DFT results

Ga2CoIr2FeMn2 [P-4m2] | LDA (remark: doubtful: it includes the strain energy of another functional's geometry) | formation energy -0.1 eV per atom
Co3PtZr2Si4 [P-4m2] | MS0 (remark: doubtful: it includes the strain energy of another functional's geometry) | formation energy -0.8 eV per atom
AgNiCu2Co2 [Amm2], SL with (m, n) = (1, 1) | rMS-RPBEl (remark: doubtful: it includes the strain energy of another functional's geometry) | formation energy 0.2 eV per atom
PdCo2Zr2 [Immm] | BLYP (remark: doubtful: it includes the strain energy of another functional's geometry) | formation energy -0.4 eV per atom
Co3Nb2Ge [P63/mmc] | PBEsol | formation energy -0.4 eV per atom
SrCeN2 [R-3m] | RPA@r²SCAN | formation energy -1.3 eV per atom
W2FeMnP4 [P-3m1], SL with (m, n) = (1, 1) | PET-OMat-S (machine-learned potential) | formation energy -0.5 eV per atom
L21 GaCo2Fe | PBEsol | formation energy -0.2 eV per atom [experiment: formation enthalpy = -103 kJ/mol (give or take 0.027, at 298 K, by direct synthesis calorimetry)]
GaHg3Sr2Ba2 [Pm], SL with (m, n) = (2, 2) | r²SCAN | formation energy -0.5 eV per atom
PtNiGe4 [P21212], SL with (m, n) = (2, 2) | r²SCAN+rVV10 | formation energy -0.2 eV per atom
Ir4NiCoSi4 [P-3m1], SL with (m, n) = (1, 1) | r²SCAN+rVV10 | formation energy -0.6 eV per atom
InHf4 [Immm] | PET-OMat-S (machine-learned potential) | formation energy -0.1 eV per atom
AgCuAuI4 [I-4] | PBEsol | formation energy -0.3 eV per atom
BSiGeAs [P-4], 2 + 2 superlattice | r²SCAN | formation energy 0.0 eV per atom
CuCNSe [P63mc] | HSE06 | formation energy 0.2 eV per atom
Mn6O [P-31m] | r²SCAN (remark: doubtful: it includes the strain energy of another functional's geometry) | formation energy 0.2 eV per atom